DFT results

[r²SCAN] Mo1 Si1 (P2₁3, #198), (001)-oriented surface, film thickness 4.8 Å (remark: doubtful: it includes the strain energy of another functional's geometry): surface energy = 2.1 J/m2
[MACE-MPA-0 (machine-learned potential)] TiMoN2 (P-3m1), neutral H interstitial, under +0.5% of biaxial strain in the (0001) plane, 36-atom cell, from the pure elements: formation energy = 1.4 eV
[r²SCAN] ordered Si₀.₅Ge₀.₃₇₅Sn₀.₁₂₅ (P3m1, #156), neutral germanium self-interstitial, 32 atoms per supercell: density of states within about 0.4 eV of the Fermi level = 0.124 states/eV per atom
[LDA] ordered SrHf₀.₅Ti₀.₅O₃ (I4/m, #87) (remark: doubtful): hole mass (harmonic mean over directions) = 1.986 m_e
[GGA-PBE] Ru2IrCo (I4/mmm), (100) surface, 7.4 Å film: surface energy = 2.9 J/m2
[PBE+D3(BJ)] Se1 Te1 Ti1 (R3m, #160), 2D sheet, thickness of 5 layers: density of states within about 0.2 eV of the Fermi level = 0.505 states/eV per atom
[GGA-PBE] NiO (nickel oxide) (R-3m, #166): lattice constant a = 2.970 Å, lattice constant c = 7.229 Å [expt.: a = 2.956, c = 7.228 Å (trigonally distorted rock salt, hexagonal setting, powder X-ray diffraction)]
[HSE03] Co1 O4 Sb1 (Imma, #74), (110)-oriented surface, film thickness 4.2 Å: ionization potential = 7.3 eV
[PBE+D3(BJ)] ordered In₀.₃₇₅Ga₀.₆₂₅Te₀.₃₇₅Se₀.₆₂₅ (P3m1, #156), neutral indium antisite on the gallium site (site 2 of 5), 48 atoms per supercell: mean outward shift of the defect site's first shell of neighbours = 0.142 Å, largest shift of a host atom = 0.150 Å
[LDA] InS (P63/mmc): calculated band gap = 0.6 eV [expt.: InS (orthorhombic, Pnnm): band gap 2.11 eV (single crystal, 10 K, optical absorption)]
[RPBE] Co1 Ni1 Ru1 (P2₁/m, #11), (001)-oriented surface, film thickness 12.3 Å: work function = 4.9 eV
[PBE+D3(BJ)] 2H-MoSe2 (P63/mmc), Al substituting for Mo, under +3% of biaxial strain in the (0001) plane, 1 in 8: substitution energy = 2.5 eV
[GGA-PBEsol] Nb1 W4 (I4/mmm, #139), neutral niobium antisite on the tungsten site (next to 4 Nb and 4 W), 25 atoms per supercell: density of states within about 0.4 eV of the Fermi level = 0.429 states/eV per atom
[GGA-PBEsol] ordered Hf₀.₅Ti₀.₅O₂ (P-42₁m, #113), (100)-oriented surface, film thickness 7.1 Å: ionization potential = 7.6 eV
[PBE+D3(BJ)] As₂O₃ (arsenic trioxide) (Fdd2, #43), 2D sheet, thickness of 2 layers: electron affinity = 2.3 eV
[RPBE] Ga1 N3 Sc2 (P-3m1, #164), (10-10)-oriented surface, film thickness 10.8 Å: calculated band gap = 1.1 eV